lithium hexafluorotitanate in No. 136 (lattice parameters set to Li2MnF6 values) was studied in PBE, where its bulk modulus B_0 equals 59 GPa.
magnesium titanate in No. 148 (lattice parameters set to CdTiO3 values) was studied in PBEsol, where its static ε_r equals 29.4. Experimentally, unstrained MgTiO3 (R-3) has a static permittivity of 18.2 (microwave dielectric measurement).
ordered ScGa0.5Al0.5O3 in No. 146 was studied in PBEsol (remark: doubtful), where its direction-averaged hole mass m_h (harmonic mean) equals 1.071 m_0.
Within PBE+D3(BJ), AlB3N2P2 in No. 156 ((0001) in-plane biaxial strain of +2.4%, no out-of-plane cell relaxation) is found to have a density of states within about 0.2 eV of the Fermi energy of 0.192 states/eV per atom and an average of the two in-plane principal stresses (tension taken as positive) of 10.38 GPa.
Within HSEsol, a 2D sheet of BiSb3Te6 (+1% in-plane biaxial strain) is found to have a theoretical E_g (direct) of 1.247 eV.
Within PBEsol, Mn2Co4GaPb in No. 166 is found to have a ΔE_f of 0.03 eV per atom.
Al3P2As in No. 156 was studied in HSE06, where its theoretical energy band gap equals 2.07 eV.
Within WC, Mo2Co in Fm-3m is found to have a density of states within about 0.2 eV of the Fermi energy of 1.295 states/eV per atom and an average Fermi velocity of 3.357 10⁵ m/s.
CoCuC2 in No. 38 (under 4.5 GPa) was studied in PBE (remark: doubtful: the run may have ended in a false, metastable or unconverged electronic or spin state), where its density of states within about 0.2 eV of the Fermi energy equals 0.569 states/eV per atom and its average Fermi velocity equals 2.940 10⁵ m/s.
Cd4Zn2SeS5 in No. 156 was studied in GLLB-SC, where its conduction-band effective mass equals 0.16 m_0.
Within r2SCAN, PdAuSn8 in No. 21 ((001) in-plane biaxial strain of -2.25%, no out-of-plane cell relaxation) (remark: doubtful) is found to have a strain energy E_s of 12.47 meV atom⁻¹.
Within PBEsol, Zr2Nb3C2N3 in No. 8 (+3% [100] uniaxial strain) is found to have a length of lattice vector a of 10.82 Å, a lattice parameter b of 3.166 Å, a lattice constant c of 7.755 Å, a volumetric mass density of 7.642 g cm⁻³, an average nearest-neighbor distance ⟨d_NN⟩ of 2.205 Å and a distance from carbon to the closest atom in its first coordination shell of 2.160 Å.